r2SCAN+rVV10 run on rhombohedral VSb₃Se₈ in R3̄m finished: rms displacement along one axis at 298 K (V) = 0.102 Å, rms displacement along one axis at 298 K (Sb) = 0.110 Å, rms displacement along one axis at 298 K (Se) = 0.112 Å
r2SCAN+rVV10 run on ScInSe2 in R-3m finished: mean phonon frequency (Sc) = 193 cm-1, mean phonon frequency (In) = 50 cm-1, mean phonon frequency (Se) = 128 cm-1
r²SCAN run on orthorhombic copper indium sulfide CuInS₂ in Pna2₁ finished: rms displacement at 298 K (Cu, a) = 0.130 Å, rms displacement at 298 K (Cu, b) = 0.131 Å, rms displacement at 298 K (Cu, c) = 0.126 Å, rms displacement at 298 K (In, a) = 0.105 Å, rms displacement at 298 K (In, b) = 0.105 Å, rms displacement at 298 K (In, c) = 0.103 Å
r²SCAN run on orthorhombic NiGe in Pnma finished: volume = 13.3 Å³ per atom [lab value: volume 13.40 Å³/atom (diffraction)]
r²SCAN run on monoclinic Gd₂SiO₅ in C2/c, at 600 K finished: lattice thermal conductivity within one 100 nm grain (a) = 1.5 W/(m K), lattice thermal conductivity within one 100 nm grain (b) = 1.5 W/(m K), lattice thermal conductivity within one 100 nm grain (c) = 1.6 W/(m K)
r2SCAN + SOC run on orthorhombic indium aluminum oxide InAlO₃ in Pnma, negative charge carriers (e⁻) finished: Seebeck coefficient at 900 K (doping 1e+18 per cm³) = -485 μV/K, Seebeck coefficient at 900 K (doping 1e+19 per cm³) = -290 μV/K, Seebeck coefficient at 900 K (doping 1e+20 per cm³) = -120 μV/K
r2SCAN+rVV10 run on orthorhombic strontium calcium magnesium phosphide SrCaMgP₂ in Cmc2₁ finished: nearest neighbours (Mg–P) = 2.54 Å, nearest neighbours (Ca–P) = 2.85 Å, nearest neighbours (Sr–P) = 3.07 Å
r2SCAN+rVV10 run on cubic antiperovskite K₃AuO finished: mean on site force constant (K) = 34 N/m, mean on site force constant (Au) = 15 N/m, mean on site force constant (O) = 69 N/m
r2SCAN + SOC run on Ba3Sc2S6 in I4/mmm finished: undoped Seebeck coefficient (900 K) = 132 μV/K
r2SCAN+rVV10 run on tetragonal barium magnesium antimonide BaMg₂Sb₂ in I4/mmm finished: rms displacement along one axis at 298 K (Ba) = 0.140 Å, rms displacement along one axis at 298 K (Mg) = 0.116 Å, rms displacement along one axis at 298 K (Sb) = 0.110 Å
r2SCAN+rVV10 and r2SCAN run on tetragonal lanthanum gallium telluride La₅GaTe₈ in I4̄ finished: largest longitudinal e = 0.62 C/m², largest longitudinal d = 14.2 pC/N, largest shear d = 27.4 pC/N, size of hydrostatic d = 0.0 pC/N, largest longitudinal g = 48.2 mV m/N, largest thickness coupling k2 = 1.6 %
r²SCAN run on rhombohedral barium lutetium oxide Ba₃Lu₄O₉ in R3, at 300 K finished: lattice thermal conductivity = 1.6 W/(m K), isotopically pure lattice thermal conductivity = 1.6 W/(m K), lattice thermal conductivity in 100 nm grains = 1.4 W/(m K), lattice thermal diffusivity = 0.74 mm²/s, isochoric heat capacity = 2.20 MJ/(m³ K), heat capacity weighted anharmonic linewidth percent of frequency = 5.5
r²SCAN run on tetragonal magnesium beryllium sulfide MgBeS₂ in I4̄2d, at 300 K finished: lattice thermal conductivity = 24 W/(m K), isotopically pure lattice thermal conductivity = 25 W/(m K), lattice thermal conductivity in 100 nm grains = 12 W/(m K), lattice thermal diffusivity = 13 mm²/s, isochoric heat capacity = 1.85 MJ/(m³ K), heat capacity weighted anharmonic linewidth percent of frequency = 0.60
r2SCAN + SOC run on orthorhombic Ti₂GeO₆ in Ibam, valence-band holes (remark: The holes are so heavy that they may hop rather than move in bands, which the calculation assumes) finished: Seebeck coefficient at 900 K (doping 1e+18 per cm³) = 856 μV/K, Seebeck coefficient at 900 K (doping 1e+19 per cm³) = 657 μV/K, Seebeck coefficient at 900 K (doping 1e+20 per cm³) = 459 μV/K, Seebeck coefficient at 900 K (doping 1e+21 per cm³) = 261 μV/K
r²SCAN run on rhombohedral CaC₂O₂N₂ in R3c finished: mean phonon frequency (Ca) = 189 cm-1, mean phonon frequency (C) = 992 cm-1, mean phonon frequency (O) = 502 cm-1, mean phonon frequency (N) = 728 cm-1
r2SCAN + SOC run on double perovskite Ba₂DySbO₆, valence-band holes finished: highest power factor over relaxation time (300 K) = 34 ×10¹⁰ W/(m K² s), highest power factor over relaxation time (600 K) = 58 ×10¹⁰ W/(m K² s), highest power factor over relaxation time (900 K) = 67 ×10¹⁰ W/(m K² s)
r²SCAN run on tetragonal YZnAsO in P4/nmm, at 600 K finished: cubic forces at classical thermal displacements percent of harmonic = 25, four phonon percent of heat carrying phonons scattering = 14, tunnelling percent of conductivity = 8
r2SCAN+U run on NiGa2CrO6 in C2/c, at 300 K finished: lattice thermal conductivity within one 100 nm grain (a) = 6.4 W/(m K), lattice thermal conductivity within one 100 nm grain (b) = 7.5 W/(m K), lattice thermal conductivity within one 100 nm grain (c) = 12 W/(m K)
r2SCAN + SOC run on triclinic C₇H₇LaN₂O₈ in P1̄, negative charge carriers (e⁻) (remark: The electrons are so heavy that they may hop rather than move in bands, which the calculation assumes) finished: highest power factor over relaxation time (300 K) = 4.9 ×10¹⁰ W/(m K² s), highest power factor over relaxation time (600 K) = 4.5 ×10¹⁰ W/(m K² s), highest power factor over relaxation time (900 K) = 3.6 ×10¹⁰ W/(m K² s)
r2SCAN+rVV10 run on PtSnS4 in P2/m, at 300 K finished: median speed (heat carriers along the worst direction) = 1.2 km/s, median lifetime (heat carriers along the worst direction) = 82 ps
r2SCAN+rVV10 run on orthorhombic In₃AsSe₂S in Pmn2₁ (remark: without LO-TO splitting) finished: highest zone-center phonon frequency = 310 cm⁻¹
r2SCAN + SOC run on Ca2Nb2O7 in Fd-3m, holes finished: Seebeck coefficient at 900 K (doping 1e+18 per cm³) = 817 μV/K, Seebeck coefficient at 900 K (doping 1e+19 per cm³) = 619 μV/K, Seebeck coefficient at 900 K (doping 1e+20 per cm³) = 420 μV/K, Seebeck coefficient at 900 K (doping 1e+21 per cm³) = 223 μV/K
r²SCAN run on La2Hf2O5S2 in I4/mmm finished: mean phonon frequency (La) = 133 cm-1, mean phonon frequency (Hf) = 169 cm-1, mean phonon frequency (O) = 407 cm-1, mean phonon frequency (S) = 234 cm-1
r2SCAN+rVV10 and r2SCAN run on monoclinic mercury cadmium sulfide Hg₂CdS₃ in Cc finished: electron Frohlich coupling = 0.299, electron polaron binding = 7.6 meV, electron polaron mass = 0.048 m_e, hole Frohlich coupling = 1.07, hole polaron binding = 28 meV, hole polaron mass = 0.93 m_e